First-principles data

Q: What does GGA-PBEsol give for Sn3Sb2 [Pn-3m, #224]?
A: The density is 5.665 g/cm³, the mean distance to the nearest neighbour is 3.056 Å, the lattice constant a is 7.057 Å and the mean distance from the Sb site to its 6 nearest neighbours is 3.056 Å.

Q: What does GGA-PBEsol give for Ga4As3 [R-3m, #166]?
A: The density is 6.329 g/cm³, the mean distance to the nearest neighbour is 2.606 Å, the lattice constant a is 3.792 Å, the lattice constant c is 31.83 Å and the mean distance from the Ga site to its first shell of neighbours is 2.641 Å.

Q: What does GGA-PBE give for Al9CdFeMo [P-6m2, #187]?
A: The density is 4.234 g/cm³, the mean distance to the nearest neighbour is 2.613 Å, the lattice constant a is 8.683 Å, the lattice constant c is 3.046 Å and the mean distance from the Fe site to its 9 nearest neighbours is 2.535 Å.

Q: What does GGA-PBE give for beta-RuNb?
A: The density is 10.12 g/cm³, the mean distance to the nearest neighbour is 2.744 Å, the lattice constant a is 3.169 Å and the mean distance from the Nb site to its 8 nearest neighbours is 2.744 Å.
In the lab, it shows a = 3.185 Å (β austenite, B2, high-temperature phase).

Task: estimate the GGA-PBEsol result for Mn2Na2AsP [P4mm, #99] (remark: not the ground state).
Answer: density 4.301 g/cm³, mean distance to the nearest neighbour 2.502 Å, lattice constant a 3.750 Å, lattice constant c 7.185 Å and mean distance from the P site to its 4 nearest neighbours 2.277 Å

Task: estimate the GGA-PBE result for Ba2WO5 [Pnma].
Answer: density 7.006 g/cm³, mean distance to the nearest neighbour 2.116 Å, lattice constant a 7.541 Å, lattice constant b 5.800 Å, lattice constant c 11.67 Å and mean distance from the Ba site to its 10 nearest neighbours 2.898 Å
Experimentally, Ba2WO5 (Pnma) has a = 7.383, b = 5.714, c = 11.47 Å (single crystal, single-crystal X-ray diffraction, on the paper's own axes).

Task: estimate the GGA-PBE result for NdAlGe [I41md].
Answer: density 5.898 g/cm³, mean distance to the nearest neighbour 2.727 Å, lattice constant a 4.313 Å, lattice constant c 14.76 Å and mean distance from the Nd site to its 12 nearest neighbours 3.283 Å
Measurements on NdAlGe (I41md) find a = 4.224, c = 14.624 Å (tetragonal LaPtSi type, 4.8 K, single crystal neutron diffraction).

Task: estimate the PBE+D3(BJ) result for Fe2PBr [P4mm, #99] (↑↓↑↓ spin stacking of (100) planes).
Answer: density 5.279 g/cm³ and mean distance to the nearest neighbour 2.249 Å